Simulation summary

Calculations on LuGaAl$_2$O$_6$ (R3, No. 146) with r2SCAN yield a ΔE$_f$ of -3.05 eV/atom. Calculations on BaLi$_9$Co$_2$ (P6/mmm, No. 191) with MACE-MPA-0 (machine-learned potential) yield an elastic stiffness c44 of 8.16 GPa, a VRH Poisson's ratio of 0.258, a longitudinal wave speed c$_L$ in a polycrystal of 3.734 km s⁻¹, a v$_t$ (polycrystal) of 2.134 km s⁻¹ and a Debye temperature Θ$_D$ from the average sound velocity of 262.9 K. Calculations on AuCu3-type ScIn$_3$ with MACE-MPA-0 (machine-learned potential) yield an atomic volume of 23.3 Å³/atom. Experimentally, it has a volume of 22.18 Å³/atom (diffraction). Calculations on CoAgNi (P3m1, No. 156) (-0.75% [0001] uniaxial strain) with rev-vdW-DF2 (remark: doubtful) yield an atomic volume of 12.9 Å³/atom. Calculations on GeSi$_5$N$_8$ (I$\bar{4}$, No. 82) (biaxially strained by +1.5% in the (001) plane) with PBE yield a lattice parameter a of 6.634 Å, a length of lattice vector c of 6.482 Å, a theoretical density of 3.785 g/cm3, a nearest-neighbor distance averaged over all atoms of 1.767 Å, a shortest N–neighbor distance in the first coordination shell of 1.750 Å and a largest N–ligand distance in the first coordination shell of 1.855 Å. Calculations on TiCl$_3$ (P$\bar{3}$1m, No. 162) with LDA yield an atomic volume of 20.8 Å³/atom. When TiCl3 (R-3) is measured, the volume is 24.04 Å³/atom (diffraction). With LDA, we obtain for MnPS$_3$ (C2/m, No. 12) (under uniaxial strain of -4.5% in the [100] direction, other dimensions fixed) a largest local magnetic moment (spin contribution) of 3.930 μ_B. Experiment gives unstrained MnPS3 (C2/m) an ordered moment of 4.43 μB (for Mn, by neutron diffraction). With LDA, we obtain for AlN (same cell size and shape as GaN) a lowest Γ-point phonon frequency excluding acoustic modes (imaginary reported as negative) of 236.8 1/cm. Calculations on a sheet of SbVTe4 (-1.5% uniaxial strain in its plane, at right angles to a shortest lattice vector) with PBE yield a vacuum work function of 5.01 eV. With PBEsol, we obtain for In4Ga2PAs5 (C2) an atomic volume of 25.8 Å³/atom. Calculations on LiHgC12 (P6/mmm) (on the lattice of LiZnC12) with r2SCAN yield an average DOS within approximately ±0.4 eV of the Fermi level of 0.125 states/eV per atom. With PBEsol, we obtain for Na$_3$SbS$_3$ (R3c, No. 161) (pressure: 2 GPa) a lattice parameter a of 11.43 Å, a length of lattice vector c of 7.747 Å, a theoretical density of 3.261 g/cm3, a nearest-neighbor distance averaged over all atoms of 2.603 Å, a shortest Sb–neighbor distance in the first coordination shell of 2.464 Å and a largest Sb–ligand distance in the first coordination shell of 2.464 Å. With MACE-MPA-0 (machine-learned potential), we obtain for SrMn$_2$O$_4$ (C2/c, No. 15) (remark: without LO-TO splitting) a highest phonon wavenumber at q = 0 (without LO–TO splitting) of 592 1/cm. Calculations on Cu$_7$In$_3$ (C2, No. 5) (-2% [010] uniaxial strain) with PBE yield a lattice parameter a of 9.408 Å, a lattice parameter b of 4.703 Å, a length of lattice vector c of 7.349 Å, a theoretical density of 8.783 g/cm3, a nearest-neighbor distance averaged over all atoms of 2.644 Å and a shortest In–neighbor distance in the first coordination shell of 2.661 Å. Calculations on grattarolaite (Fe3PO7) (R3m) with PBE+U yield a lattice parameter a of 8.129 Å and a length of lattice vector c of 6.917 Å. In experiments on it, a = 7.999, c = 6.852 Å (rhombohedral, hexagonal setting, 100 K, synchrotron X-ray powder diffraction). Calculations on WMo$_3$S$_4$Te$_4$ (Pm, No. 6) (biaxially strained by +3% in the (001) plane) with LDA yield a reciprocal of the direction-averaged inverse hole effective mass of 0.885 m₀. With r2SCAN+rVV10, we obtain for CdTe (remark: doubtful: it includes the strain energy of another functional's geometry) a ΔE$_f$ of -0.51 eV/atom. Measurements on it find a formation enthalpy of -24.3 kcal/mol (298 K). Calculations on cubic LaAlO$_3$ (under uniaxial strain of +3% in the [110] direction, other dimensions fixed) with HSE06 yield a computed direct gap E$_g$,dir of 4.705 eV. Experiment gives unstrained LaAlO3 (R-3c) a band gap of 5.6 eV (single crystal, optical measurement). Calculations on KLaZr$_2$O$_6$ (Amm2, No. 38) with SevenNet-l3i5 (machine-learned potential) yield an atomic volume of 14.8 Å³/atom. Calculations on CaMgZn4As4 (P2/m) (-2.4% biaxial strain in the (001) plane) with PET-OMAD-S (machine-learned potential) yield a lowest Γ-point phonon frequency excluding acoustic modes (imaginary reported as negative) of 64.05 1/cm. Calculations on rhombohedral BiFeO$_3$ (biaxially strained by -1.5% in the (0001) plane) with PBEsol yield a largest local magnetic moment (spin contribution) of 3.586 μ_B, a strain energy per atom of 5.668 meV atom⁻¹ and a ⟨σ$_∥$⟩ (tension positive) of -4.803 GPa. When BiFeO3 (R3c) is measured, the ordered moment is 3.9 μB (for Fe, give or take 0.2, including the spin that spreads onto neighbouring oxygen, at 5 K, by inelastic neutron scattering, on a single crystal). With PET-OMat-S (machine-learned potential), we obtain for Pd2AgRu (Fm-3m) an atomic volume of 15.9 Å³/atom. Calculations on Pd5CoSi2Ge (Amm2) (-3% uniaxial strain along [100]) with LDA yield an average DOS within approximately ±0.2 eV of the Fermi level of 0.454 states/eV per atom. With PET-MAD-S 1.6 (machine-learned potential), we obtain for antifluorite Li$_2$Te (+1.5% [001] uniaxial strain) a lowest Γ-point phonon frequency excluding acoustic modes (imaginary reported as negative) of 243.5 1/cm.